Experiment gives WS2 (R3m) an ionisation energy of 5.74 eV (film, 1 layer). When a freestanding sheet of WS₂ (P6₃/mmc) (N = 4 layers) is calculated with rev-vdW-DF2, the valence band maximum below the vacuum level is 5.30 eV.

When a freestanding sheet of CdSnS₂ (R3m) (N = 3 layers) is calculated with PBEsol+D3(BJ) (remark: doubtful), the valence band maximum below the vacuum level is 6.40 eV.

When a (112̄0)-oriented surface of Sr₂CaF₆ (P3̄m1) (d_slab = 5.9 Å) is calculated with DFT-LDA, the valence band maximum below the vacuum level is 6.64 eV.

When a (010)-oriented surface of ordered Ge₀.₅Si₀.₅O₂ (Cmmm) (d_slab = 12.4 Å) is calculated with PBE0@PBE, the valence band maximum below the vacuum level is 9.58 eV.

When the (110) surface of CdTe (F-43m) is measured, the ionisation energy is 5.78 eV ((110) face, photothreshold). When a (110)-oriented surface of cubic CdTe (d_slab = 9.4 Å) is calculated with PBE0@PBE, the valence band maximum below the vacuum level is 6.15 eV.

When a (112̄0)-oriented surface of ordered Sn₀.₂₅Si₀.₇₅ (P3m1) (H-capped slab of thickness 4.1 Å) is calculated with HSE, the valence band maximum below the vacuum level is 5.95 eV.

We ran PBE+D3(BJ) on a freestanding sheet of Sb₂S₃ (Pnma) (N = 2 layers) and found that its valence band maximum below the vacuum level is 5.34 eV.

We ran HSE06@PBE on a (010)-oriented surface of Te₂As₂S (C2/m) (d_slab = 7.7 Å) and found that its valence band maximum below the vacuum level is 5.47 eV.

We ran PBE+D3(BJ) on a (112̄0)-oriented surface of ordered Cd₀.₅Hg₀.₅Se₀.₂₅Te₀.₇₅ (R3m) (d_slab = 11.6 Å) and found that its valence band maximum below the vacuum level is 5.09 eV.

When a (001)-oriented surface of K2NiF4-type Ba₂PbO₄ (d_slab = 20.1 Å) is calculated with revPBE+D3(BJ), the valence band maximum below the vacuum level is 3.77 eV.

When the (010) surface of Sc4InN5 (Immm) (6.8 Å film) is calculated with r²SCAN, the valence band maximum below the vacuum level is 3.92 eV.

We ran r2SCAN+D3(BJ) on a freestanding sheet of ordered GaTe₀.₅Se₀.₅ (P3̄m1) (1 monolayer) (remark: doubtful) and found that its valence band maximum below the vacuum level is 5.35 eV.